First-principles data

Mn5B3 (I4/mcm) by r2SCAN => bulk modulus 194 GPa
orthorhombic CrB (chromium monoboride) (Pnma, No. 62) by r2SCAN => bulk modulus 203 GPa; vs lab value: CrB (Cmcm): bulk modulus = 269 GPa (powder, X-ray diffraction under hydrostatic compression)
monoclinic Cr3Mo3N5 (Cm, No. 8) by r2SCAN => bulk modulus 301 GPa
hexagonal InSc2 (P63/mmc, No. 194) by r2SCAN => bulk modulus 71 GPa
monoclinic MgSiO3 (magnesium metasilicate) (C2/m, No. 12) by r2SCAN => bulk modulus 144 GPa; vs lab value: MgSiO3 (Ca-poor pyroxene): bulk modulus = 108 GPa (adiabatic)
rock-salt aluminum nitride by r2SCAN => bulk modulus 276 GPa; vs lab value: bulk modulus = 221 GPa (rock-salt, high-pressure phase, zero-pressure value, energy-dispersive XRD)
orthorhombic CuFeNiO5Sn (Pmn21, No. 31) by r2SCAN+U => bulk modulus 169 GPa
rhombohedral Fe2Ni7O16Si3 (R3m, No. 160) by r2SCAN => bulk modulus 215 GPa
AgMnVO4 (Pnma) by r2SCAN+U => bulk modulus 104 GPa
Cr4AlB4 (Immm) by r2SCAN => bulk modulus 243 GPa
rhombohedral CoSnO3 (cobalt metastannate) (R3c, No. 161) by r2SCAN+U => bulk modulus 192 GPa
orthorhombic Co5Mo6Si7 (Ama2, No. 40) by r2SCAN => bulk modulus 271 GPa
Cu24Fe2O15 (C2) by r2SCAN+U => bulk modulus 79 GPa
triclinic AuCdS2 (P-1, No. 2) by r2SCAN => bulk modulus 51 GPa
rhombohedral CrO4Ru8Ti3Zr12 (R-3m, No. 166) by r2SCAN => bulk modulus 194 GPa
trigonal Cl9Mn5Te (P-3m1, No. 164) by r2SCAN+rVV10 => bulk modulus 24 GPa
trigonal C9Rb2S4Ti2 (P-3m1, No. 164) by r2SCAN => bulk modulus 64 GPa
HgGeSb2 (I-42d) by r2SCAN+rVV10 => bulk modulus 50 GPa
TaOsC (P3) by r2SCAN => bulk modulus 359 GPa
orthorhombic AlLi2Pt5 (Pbam, No. 55) by r2SCAN => bulk modulus 178 GPa
tetragonal AuCsGeS4 (P42/mnm, No. 136) by r2SCAN => bulk modulus 13 GPa
cubic Si3Ta4 (I-43d, No. 220) by r2SCAN => bulk modulus 195 GPa
orthorhombic AlAu3O4 (Cmmm, No. 65) by r2SCAN => bulk modulus 165 GPa
tetragonal As2CaRu2 (I4/mmm, No. 139) by r2SCAN => bulk modulus 104 GPa
tetragonal Ga2Te5 (digallium pentatelluride) (I4/m, No. 87) by r2SCAN+rVV10 => bulk modulus 24 GPa
tetragonal Mn2B (I4/mcm) by r2SCAN => bulk modulus 219 GPa
Mn6RhSi (Fm-3m) by r2SCAN => bulk modulus 62 GPa
rhombohedral AuNiYZn3 (R3m, No. 160) by r2SCAN => bulk modulus 120 GPa
rhombohedral Ca6Ge4La2Mn3NiO24 (R-3, No. 148) by r2SCAN => bulk modulus 191 GPa
tetragonal Cu2O3Sr (I41/amd, No. 141) by r2SCAN => bulk modulus 110 GPa
orthorhombic MgNi3P2 (Pmmn, No. 59) by r2SCAN => bulk modulus 159 GPa
trigonal Cr2H5Mn3 (P-3m1, No. 164) by r2SCAN => bulk modulus 80 GPa